Calculations on PtNiSi (P6<sub>3</sub>/mmc, No. 194) (at 5 GPa) with DFT (PBE) yield a theoretical bandgap energy of 0.00 eV. Measurements on PtNiSi (P-62m) at ambient pressure find a band gap of 0 eV (metallic, no gap). With SevenNet-0 (machine-learned potential), we obtain for LaFeSi (P4/nmm) (-1.5% uniaxial strain along [001]) a lowest zone-center optical phonon frequency (negative if imaginary) of 71.79 cm⁻¹. With PET-OMat-S (machine-learned potential), we obtain for In<sub>4</sub>ScBAs<sub>5</sub>N (P3m1, No. 156) a lowest zone-center optical phonon frequency (negative if imaginary) of -136.5 cm⁻¹. Calculations on HgZnS2 (P3m1) with DFT (PBE) (remark: doubtful) yield an E<sub>f</sub> of -0.47 eV atom⁻¹.